First-principles data

Mn2OCl4 [P-1] by DFT-r2SCAN → maximum local magnetic moment 2.93 μB, magnetisation μ0M 0.00 T, magnetic energy difference ΔE = E_other − EFM (lowest-energy other order) -156 meV per magnetic atom
monoclinic BeLi2O4Ti [Pc, monoclinic] by G₀W₀@r2SCAN → G0W0-corrected r2SCAN minimum direct band gap 7.83 eV, smallest vertical gap minus band gap by single-shot GW on r2SCAN orbitals 0.08 eV
monoclinic As4Mn3Ni5 [Pm, monoclinic] by DFT-r2SCAN → formation energy from the elements -0.34 eV atom⁻¹
K4NaTe3 [I4/m] by DFT-HSE06 → computed Eg (direct) 0.91 eV
cubic CrN [Pm-3m, cubic] by DFT-PBE → shear modulus μ 188 GPa, elastic modulus (E) 469 GPa; vs observed: CrN (B1-NaCl, Fm-3m): Young's modulus 400 GPa
2H-Te2W [P6_3/mmc, hexagonal] by r2SCAN+D4 → computed band-gap energy 1.18 eV; vs observed: Te2W (1T' monolayer, Pmn21): band gap 0.06 eV (monolayer, film, doped, ARPES)
Cs4Sb2O5 [Cm] by r2SCAN+rVV10 → formation energy from the elements -1.70 eV atom⁻¹
Mn3Zn2 [P4/mmm] by DFT-r2SCAN (remark: the magnetic order is undecided) → net magnetic moment μ 0.77 μB per atom
NaPtAs [P63/m] by DFT-r2SCAN → cell volume per atom 21.5 Å^3/atom
rhombohedral BiF12Mn3 [R-3, rhombohedral] by DFT-PBE → computed Eg (direct) 1.24 eV
hexagonal CaTe [P6_3/mmc, hexagonal], non-spin-polarized by DFT-PBE → crystallographic density Dx 4.18 g/cm3, cohesive energy (E_coh) 3.68 eV atom⁻¹; vs observed: CaTe (B1, Fm-3m): density 4.33 g/cm³; CaTe (Fm-3m): cohesive energy 662 kJ/mol, or 3.43 eV per atom (heats of formation)
Tb3ScS6 [C2] by DFT-r2SCAN → formation energy from the elements -2.33 eV atom⁻¹
trigonal Lu2O2Se [P-3m1, trigonal] by DFT-HSE06 → computed band-gap energy 3.03 eV
LuOCl [C2/m], start: r²SCAN by GW (G₀W₀@r2SCAN) → computed band-gap energy 7.28 eV
cubic CRu3Sc [Pm-3m, cubic] by DFT-r2SCAN → shear modulus μ 151 GPa, elastic modulus (E) 379 GPa
trigonal CuO8RbS2 [P321, trigonal] by DFT-r2SCAN (remark: the magnetic order is undecided) → maximum local magnetic moment 0.97 μB, magnetisation μ0M 0.14 T, magnetic energy difference ΔE = E_other − EFM (lowest-energy other order) 0.0 meV per magnetic atom
orthorhombic BIrV [Pnma, orthorhombic] by DFT-r2SCAN → net magnetic moment μ 0.00 μB per atom
orthorhombic CrLiO4Si [Cmcm, orthorhombic], element: Li by r2SCAN+U → average lithium binding energy Eb 4.29 eV atom⁻¹, average voltage for full Li extraction 4.29 V, volume expansion on Li insertion, relative to the empty host 7.5 %, energy above competing phases after complete Li removal 177 meV/atom, V_avg for complete Li removal 4.29 V
rhombohedral Fe2O6TcZn [R3, rhombohedral] by DFT-r2SCAN → crystallographic density Dx 5.93 g/cm3, ΔE vs. competing phases 39 meV/atom, cohesive energy (E_coh) 5.04 eV atom⁻¹
TlAuTe [P213] by DFT-PBEsol → cell volume per atom 29.3 Å^3/atom
CaO2 [Pnma] by DFT-HSE06 → computed Eg (direct) 5.26 eV
Zn3PCl3 [Pm] by r2SCAN+rVV10 → cell volume per atom 23.5 Å^3/atom
rhombohedral Ac3F3O3Sb [R3m, rhombohedral] by DFT-HSE06 → computed Eg (direct) 2.27 eV
monoclinic La2LiO6Sb [P2_1/c, monoclinic] by DFT-HSE06 → computed band-gap energy 6.00 eV